Computed values

When Si$_{3}$Sn in P$\bar{3}$m1 (-1.5% (10$\bar{1}$0) biaxial strain) is calculated with PBEsol, the volume is 23 Å³ per atom. We ran LAK on ideal β-cristobalite germanium dioxide in Fd$\bar{3}$m and found that its volume is 21 Å³ per atom. When GeO2 (P42/mnm) is measured, the volume is 9.21 Å³/atom (diffraction). We ran r2SCAN+rVV10 on Ge$_{3}$Si in P$\bar{3}$m1 and found that its volume is 22 Å³ per atom. When Bi$_{2}$Sb$_{4}$SeTe$_{8}$ in Cm (+1.5% (100) biaxial strain) is calculated with SevenNet-l3i5+D3(BJ) (machine-learned potential), the volume is 32 Å³ per atom. When Co2Pd in P-3m1 (-0.75% uniaxial strain along [0001]) is calculated with PBE, the volume is 13 Å³ per atom. We ran PET-MAD-S 1.6 (machine-learned potential) on N$_{6}$Ta$_{5}$V in P$\bar{6}$ and found that its volume is 11 Å³ per atom. When MgO$_{3}$Zn$_{2}$ in Cm is calculated with SevenNet-0 (machine-learned potential), the volume is 12 Å³ per atom. When cubic perovskite rubidium cadmium fluoride is calculated with r²SCAN, the volume is 17 Å³ per atom. We ran rev-vdW-DF2 on cinnabar-type mercury selenide and found that its volume is 27 Å³ per atom. Experiment gives HgSe (F-43m) a volume of 28.15 Å³/atom (diffraction). When Ruddlesden-Popper Sr2TiO4 in I4/mmm (at 6 GPa) is calculated with CHGNet 0.3.0 (machine-learned potential), the volume is 13 Å³ per atom. In the lab, Sr2TiO4 (I4/mmm) at ambient pressure shows a volume of 13.58 Å³/atom (diffraction). When V2SeS in Pmmn (+1.6% biaxial strain in the (010) plane) is calculated with PBEsol, the volume is 14 Å³ per atom. When BiCrO$_{4}$ in Cmcm is calculated with SevenNet-0 (machine-learned potential), the volume is 13 Å³ per atom. When Al$_{2}$Ga in P$\bar{3}$m1 (-1.2% (0001) biaxial strain) is calculated with r²SCAN (remark: doubtful: the k-mesh, or the interpolation on it, may be too coarse), the volume is 16 Å³ per atom. When SiGe in Pmm2 is calculated with r²SCAN, the volume is 21 Å³ per atom. When Mo$_{3}$Se$_{3}$Te$_{5}$Ti in P3m1 is calculated with rev-vdW-DF2, the volume is 24 Å³ per atom. We ran PET-OMat-S (machine-learned potential) on C$_{2}$SiW in P6$_{3}$mc and found that its volume is 12 Å³ per atom.